How well do first-principles methods describe η-Ti4Fe2O?

Volume: calculated: DFT (r2SCAN) 12.94 Å³/atom; hybrid DFT (HSE06) 13.31 Å³/atom | measured: 12.82 Å³/atom (diffraction)